DFT results

At the HISS level, a two-dimensional crystal of orthorhombic Sn2CaO3 in Pnma (1L) shows a calculated minimum vertical band gap of 3.211 eV.
According to HSEsol, NaAcPo2 in R-3m has a calculated minimum vertical band gap of 2.219 eV and a hole effective mass mh* harmonically averaged over directions of 0.656 m0.
When W0.75Mo0.25S2 (alloy, P63/mmc) is measured, the optical gap is 1.9 eV (1 layer, reflectance contrast at room temperature). According to r2SCAN+rVV10, monoclinic ordered W0.75Mo0.25S2 in Pm has a calculated minimum vertical band gap of 1.481 eV.
At the HSE12s level, the (10-10) facet of trigonal NaKCsP in P-3m1 (d_slab = 9.0 Å) shows a calculated minimum vertical band gap of 0.459 eV.
According to HSE06, the (11-20) facet of hexagonal ScRbTe2 in P63/mmc (d_slab = 4.3 Å) has a calculated minimum vertical band gap of 2.650 eV.
At the HSE06 level, the (100) facet of orthorhombic CaCsBr3 in Cmcm (d_slab = 4.3 Å) shows a calculated minimum vertical band gap of 5.397 eV.
According to HISS, the (110) facet of tetragonal ordered PbSe0.8Te0.2 in I4/mmm (d_slab = 12.4 Å) has a calculated minimum vertical band gap of 1.514 eV.
At the MS-B86bl level, the (11-20) facet of trigonal Al2InPSb2 in P3m1 (d_slab = 6.4 Å) shows a calculated minimum vertical band gap of 0.415 eV.